Within HSE03, orthorhombic MnMo$_{3}$ [#65] is found to have a calculated bandgap of 0.00 eV.
Within SOGGA, orthorhombic Ti$_{3}$RuCN [#38] is found to have an average DOS within approximately ±0.2 eV of the Fermi level of 0.736 states/eV per atom.
Within r2SCAN+rVV10, monoclinic W$_{4}$SeTe$_{7}$ [#8] (-0.8% [001] uniaxial strain) is found to have an elastic strain energy of 0.703 meV atom⁻¹ and a uniaxial stress (+ tensile, − compressive) of -1.127 GPa.
tetragonal Ti$_{2}$ZrScP$_{2}$ [#107] was studied in DFT (r2SCAN), where its average DOS within approximately ±0.2 eV of the Fermi level equals 0.673 states/eV per atom.
Within rVV10, monoclinic FeC$_{2}$N$_{2}$S$_{2}$ [#12] (+1.5% [100] uniaxial strain) (remark: not the ground state) is found to have a calculated bandgap of 0.00 eV. In the lab, unstrained FeC2N2S2 (C2/m) shows a band gap of 3.2 eV (powder, diffuse reflectance).
tetragonal K$_{2}$CsOCl [#127] was studied in DFT (r2SCAN), where its atomic volume equals 29.8 Å3/atom.
Within r2SCAN+D3(BJ), K3H2F [Immm] (at 3 GPa) is found to have a static dielectric constant of 5.2.
rhombohedral ZnCuMn$_{3}$Hf [#160] was studied in DFT (r2SCAN), where its average DOS within approximately ±0.4 eV of the Fermi level equals 0.885 states/eV per atom, its highest Γ-point phonon frequency of the simulation cell equals 345.9 1/cm and its HfCu$_{4}$Zn–HfMn$_{4}$Zn mixing energy (F-43m endmembers as reference) equals 63.35 meV atom⁻¹.
tetragonal Al$_{4}$PAs$_{2}$Sb [#111] (+2.4% [110] uniaxial strain) was studied in hybrid DFT (HSE06), where its calculated bandgap equals 1.18 eV.
monoclinic GaScN$_{2}$ [#8] was studied in PET-OMAD-S (machine-learned potential), where its atomic volume equals 12.3 Å3/atom.
Within hybrid DFT (HSE06), trigonal Ta$_{2}$K$_{3}$PO$_{9}$ [#164] is found to have a calculated minimum direct energy gap of 4.060 eV.
Mo2IrZn [P4/mmm] was studied in DFT (LDA) (remark: doubtful: it includes the strain energy of another functional's geometry), where its ΔE$_{f}$ equals 0.01 eV atom⁻¹.